DFT results

NbPtS2Se2 (space group #6), pressure: 1 GPa by GFN1-xTB (tight binding) (remark: doubtful: it relaxed to a cell whose proportions differ from the given one's by over 8%) -> atomic volume 16.7 Å3/atom
Pb3SnS2Se2 (space group Pmm2), +1% uniaxial strain along [100] by HSE06 hybrid DFT -> atomic volume 27.7 Å3/atom
W2C (space group #162), -0.8% strain applied along the [0001] axis by r2SCAN meta-GGA -> atomic volume 12.5 Å3/atom
Mg3BN3 (space group #123), biaxially strained by +1.5% in the (100) plane by DFT (PBEsol) -> atomic volume 10.9 Å3/atom [experimental value: unstrained Mg3BN3 (P63/mmc): volume = 12.46 Å³/atom (diffraction)]
Mo7Ni3 (space group C2/m) by DFT (PBEsol) -> atomic volume 13.8 Å3/atom
HfPdAgAl (space group #216) by r2SCAN meta-GGA -> atomic volume 16.9 Å3/atom
Au4SnSb (space group P4mm) by OFR2 -> atomic volume 20.4 Å3/atom
Ta5NbSi4 (space group P4/m) by optPBE-vdW -> atomic volume 16.1 Å3/atom
CaF2-type PtAl2 by HSE06 hybrid DFT -> atomic volume 17.1 Å3/atom [experimental value: volume = 17.20 Å³/atom (diffraction)]
NbS (space group #187) by DFT (PBEsol) -> atomic volume 15.2 Å3/atom [experimental value: volume = 15.55 Å³/atom (diffraction)]
K2HfTaO6 (space group P4/mmm) by vdW-DF-C09 -> atomic volume 13.4 Å3/atom
GeSb2Se2Te2 (space group #166) by DFT-LDA -> atomic volume 25.8 Å3/atom